Computed values

With r²SCAN+rVV10, we obtain for VZrPt2S8 (space group P3m1, trigonal) a density of states within about 0.4 eV of the Fermi level of 0.272 states/eV per atom, a spin polarisation near the Fermi level of 67.48 % and a largest spin moment on one atom of 1.389 μB.
Calculations on LaMnGe (space group Pmmn, orthorhombic) (AFM ↑↑↓↓) with r²SCAN+SOC yield a density of states within about 0.4 eV of the Fermi level of 0.769 states/eV per atom, a largest spin moment on one atom of 3.336 μB and a largest orbital moment on one atom, in size of 0.002 μB. Measurements on LaMnGe (P4/nmm) find an ordered moment of 3.58 μB (for Mn, 2 K, neutron powder diffraction).
Calculations on YMn3Ga9 (space group C2/m, monoclinic) (uniaxial strain ∥ [001]: +3%) with PBEsol yield a density of states within about 0.4 eV of the Fermi level of 0.642 states/eV per atom, a spin polarisation near the Fermi level of -12.22 %, a largest spin moment on one atom of 1.801 μB, an energy relative to the unstrained cell of 4.970 meV/atom and a uniaxial stress, positive in tension of 3.443 GPa.
With PBEsol, we obtain for NbMo3S2Se6 (space group P3m1, trigonal) a density of states within about 0.4 eV of the Fermi level of 0.224 states/eV per atom.
Calculations on MnN (space group I4/mmm) (-1% biaxial strain in the (100) plane) with PBEsol yield a density of states within about 0.4 eV of the Fermi level of 0.566 states/eV per atom, a largest spin moment on one atom of 2.696 μB, an energy relative to the unstrained cell of 2.561 meV/atom and a mean in-plane stress, positive in tension of -4.873 GPa. As measured, unstrained MnN (theta-MnN, tetragonally distorted NaCl type, I4/mmm) has an ordered moment of 3.3 μB (for Mn, 300 K, neutron powder diffraction).
Calculations on MgCu5S5Se (space group P3m1, trigonal) with HSE06 yield a density of states within about 0.4 eV of the Fermi level of 0.509 states/eV per atom.
With PBEsol, we obtain for HfTi2Fe3Co3Ga3 (space group Imm2) a density of states within about 0.4 eV of the Fermi level of 0.412 states/eV per atom.
Calculations on Fe2Pd3Au (space group P4/mmm, tetragonal) (↑↓↑↓ spin stacking of (110) planes) with r2SCAN yield a density of states within about 0.4 eV of the Fermi level of 0.859 states/eV per atom and a largest spin moment on one atom of 3.268 μB.
With r2SCAN, we obtain for Ca2Cu6P5 (space group I4/mmm) (-2.4% biaxial strain in the (001) plane, other dimensions held) a density of states within about 0.4 eV of the Fermi level of 0.182 states/eV per atom, an energy relative to the unstrained cell of 14.42 meV/atom and a mean in-plane stress, positive in tension of -6.430 GPa.
Calculations on Rh7Ni5 (space group Pmm2, orthorhombic) with HSE06 yield a density of states within about 0.4 eV of the Fermi level of 0.537 states/eV per atom, a spin polarisation near the Fermi level of -9.60 % and a largest spin moment on one atom of 1.279 μB.
Calculations on Sr2CaLaNi8 (space group R3m, rhombohedral) (at 12 GPa) with PBEsol yield a density of states within about 0.4 eV of the Fermi level of 0.652 states/eV per atom.
With r2SCAN, we obtain for LaAuTiO4 (space group P4/nmm) (at 9 GPa) a density of states within about 0.4 eV of the Fermi level of 0.088 states/eV per atom.
Calculations on Sr3CaNi4O8 (space group Pm, monoclinic) with PBEsol yield a density of states within about 0.4 eV of the Fermi level of 0.465 states/eV per atom, a spin polarisation near the Fermi level of -38.26 % and a largest spin moment on one atom of 1.108 μB.
Calculations on W2Mo2NbCrC6 (space group Cm, monoclinic) (biaxially strained by -2.4% in the (001) plane) with PBEsol yield a density of states within about 0.4 eV of the Fermi level of 0.340 states/eV per atom, an energy relative to the unstrained cell of 29.22 meV/atom and a mean in-plane stress, positive in tension of -20.18 GPa.
With PBEsol, we obtain for Ta3Cr3C2N4 (space group P3m1, trigonal) a density of states within about 0.4 eV of the Fermi level of 0.552 states/eV per atom, a spin polarisation near the Fermi level of 27.19 % and a largest spin moment on one atom of 2.357 μB.
Calculations on Hf2Nb2WC5 (space group R3m) (R3m order with 20% unlike pairs) with OFR2 yield a density of states within about 0.4 eV of the Fermi level of 0.290 states/eV per atom.
Calculations on FeIr3 (space group Pm-3m) (+2.25% biaxial strain in the (111) plane, other dimensions held) with r2SCAN yield a density of states within about 0.4 eV of the Fermi level of 0.948 states/eV per atom and a largest spin moment on one atom of 3.215 μB.
With HSE06, we obtain for CaMg5GaSn (space group C2/c, monoclinic) a density of states within about 0.4 eV of the Fermi level of 0.298 states/eV per atom.
Calculations on Mn3PtN (space group P-4m2) with PBEsol+SOC yield a density of states within about 0.4 eV of the Fermi level of 0.819 states/eV per atom, a largest spin moment on one atom of 2.796 μB and a largest orbital moment on one atom, in size of 0.045 μB.
With HSE06, we obtain for HfAl12 (space group Fm-3m, cubic) a density of states within about 0.4 eV of the Fermi level of 0.317 states/eV per atom.
Calculations on Y5Se7 (space group C2/m, monoclinic) with r²SCAN+D3(BJ) yield a density of states within about 0.4 eV of the Fermi level of 0.200 states/eV per atom.
Calculations on TiNiAl6 (space group C2/m, monoclinic) (C2/m ordering, 50% unlike pairs) with HSE06 yield a density of states within about 0.4 eV of the Fermi level of 0.301 states/eV per atom.
With HSE12, we obtain for Mo16AgAu (space group C2/m) (-1.6% uniaxial strain along [100]) a density of states within about 0.4 eV of the Fermi level of 0.592 states/eV per atom.
With HISS, we obtain for Sb2AsTe (space group C2/m) (+4.5% shear strain between [010] and [100]) a density of states within about 0.4 eV of the Fermi level of 0.470 states/eV per atom, an energy relative to the unstrained cell of 4.030 meV/atom and a shear stress of 0.976 GPa.
With WC, we obtain for HfTi3Co2Au2 (space group Cm, monoclinic) (at 5 GPa) a density of states within about 0.4 eV of the Fermi level of 0.850 states/eV per atom.
Calculations on CoPt2Ni8 (space group C2/m, monoclinic) (biaxially strained by +0.5% in the (010) plane) with r2SCAN yield a density of states within about 0.4 eV of the Fermi level of 1.071 states/eV per atom, a spin polarisation near the Fermi level of -70.49 % and a largest spin moment on one atom of 2.044 μB.
With PBEsol, we obtain for Hf6SnBi2 (space group P-62m, hexagonal) (P-62m ordering, 42% unlike pairs) a density of states within about 0.4 eV of the Fermi level of 0.688 states/eV per atom.
With HSE12s, we obtain for CrHfCN (space group Fdd2, orthorhombic) a density of states within about 0.4 eV of the Fermi level of 0.088 states/eV per atom, a spin polarisation near the Fermi level of 33.07 % and a largest spin moment on one atom of 2.684 μB.
Calculations on Zr2IrCo (space group R-3m) (+1.5% shear strain between [110] and [001]) with BEEF-vdW yield a density of states within about 0.4 eV of the Fermi level of 0.719 states/eV per atom and a largest spin moment on one atom of 1.209 μB.
Calculations on Pd5S5O3 (space group Cm) with MS1 yield a density of states within about 0.4 eV of the Fermi level of 0.389 states/eV per atom.
Calculations on Ba2Ir2Al7Tl (space group P2/m) with r²SCAN+D3(BJ) (remark: doubtful) yield a density of states within about 0.4 eV of the Fermi level of 0.312 states/eV per atom.
Calculations on W5Ge3 (space group I4/mcm, tetragonal) with r2SCAN yield a density of states within about 0.4 eV of the Fermi level of 0.580 states/eV per atom.